Within r2SCAN meta-GGA, Sr2Pd3CuSi2 (P3m1) is found to have a volume per atom of 20.8 Å3/atom.
Within r²SCAN+rVV10, Pb7Sb8S19 (C2/c) is found to have a volume per atom of 25.6 Å3/atom. In experiments on it, the volume is 25.47 Å³/atom (diffraction).
Within r2SCAN meta-GGA, La2Ir4CuAs3 (P-4m2) is found to have a volume per atom of 18.3 Å3/atom.
Within r2SCAN meta-GGA, Ti3FeIr2 (P4/mmm) is found to have a volume per atom of 14.4 Å3/atom.
Rb4CuHg3F12 (I4/mmm) was studied in r²SCAN+U, where its volume per atom equals 17.6 Å3/atom.
Within r2SCAN meta-GGA, LuBiO4 (P21/c) is found to have a volume per atom of 13.1 Å3/atom.
Mg4IrPd3 (P4/mmm) was studied in r2SCAN meta-GGA, where its volume per atom equals 15.3 Å3/atom.
Within r²SCAN+U+rVV10, MnGa2Cl4 (Pbam) is found to have a volume per atom of 25.4 Å3/atom.
YScO2 (R-3m) was studied in r2SCAN meta-GGA, where its volume per atom equals 16.7 Å3/atom.
Within r2SCAN meta-GGA, Ti3FeRh2 (Cmmm) is found to have a volume per atom of 14.3 Å3/atom.
YCu4Al2 (I4/mmm) was studied in r2SCAN meta-GGA, where its volume per atom equals 14.7 Å3/atom.
Within r2SCAN meta-GGA, Al2GeSe4 (Cccm) is found to have a volume per atom of 24.2 Å3/atom.
Within r2SCAN meta-GGA, La2RuCu2 (C2/m) is found to have a volume per atom of 22.7 Å3/atom.
FrK3S2 (Pmc21) was studied in r²SCAN+rVV10, where its volume per atom equals 32.7 Å3/atom.
C20H18I2N2O6Pd (P-1) was studied in r²SCAN+rVV10, where its volume per atom equals 11.6 Å3/atom.
Within r²SCAN+rVV10, RuI2Cl (Amm2) is found to have a volume per atom of 30.0 Å3/atom.
Within r2SCAN meta-GGA, Ca2RhH5 (I4mm) is found to have a volume per atom of 11.6 Å3/atom.
Cs2TlCl3 (R-3c) was studied in r²SCAN+rVV10, where its volume per atom equals 37.6 Å3/atom.
Eu2TcH6 (Fm-3m) was studied in r2SCAN meta-GGA, where its volume per atom equals 11.3 Å3/atom.
Y2ScPtGa3Ge2 (Amm2) was studied in r2SCAN meta-GGA, where its volume per atom equals 19.1 Å3/atom.
Within r²SCAN+rVV10, ghiaraite (CaCl2·4H2O) is found to have a volume per atom of 10.3 Å3/atom. In the lab, it shows a volume of 11.03 Å³/atom (diffraction).
Within r2SCAN meta-GGA, Mg2NiZn2 (Ibam) is found to have a volume per atom of 16.1 Å3/atom.
CaFe2Ga3 (Cmcm) was studied in r2SCAN meta-GGA, where its volume per atom equals 17.3 Å3/atom.
Fe5NiSi2 (P-4m2) was studied in r2SCAN meta-GGA, where its volume per atom equals 11.1 Å3/atom.
YGeF7 (P21) was studied in r2SCAN meta-GGA, where its volume per atom equals 13.3 Å3/atom.
ZrAl2Si (I4/mmm) was studied in r2SCAN meta-GGA, where its volume per atom equals 16.7 Å3/atom.
Within r2SCAN meta-GGA, Sc3InO (Cmcm) is found to have a volume per atom of 18.8 Å3/atom.
LiPaPN (P4/nmm) was studied in r2SCAN meta-GGA, where its volume per atom equals 15.7 Å3/atom.
Ag5Cu3(PO4)4 (C2/c) was studied in r2SCAN meta-GGA, where its volume per atom equals 12.3 Å3/atom.
Sr3Ag4Al4 (I-43m) was studied in r2SCAN meta-GGA, where its volume per atom equals 24.3 Å3/atom.
Within r2SCAN meta-GGA, La2Ag4Ga3Al (P-4m2) is found to have a volume per atom of 21.2 Å3/atom.
Within r2SCAN meta-GGA, Ce2PH2Cl (P-3m1) is found to have a volume per atom of 18.4 Å3/atom.